TiMo2SiC2 [#194] was studied in PET-OMAD-S (machine-learned potential), where its average volume per atom equals 11 Å³ per atom.
CrB-type zirconium monosilicide was studied in GGA-PBEsol, where its average volume per atom equals 17 Å³ per atom. As measured, it has a volume of 17.49 Å³/atom (diffraction).
Within GGA-PBEsol, ordered Ba0.5Sr0.5CaSb [#107] is found to have an average volume per atom of 35 Å³ per atom.
TiTaHfRu3 [#156] was studied in r²SCAN, where its average volume per atom equals 16 Å³ per atom.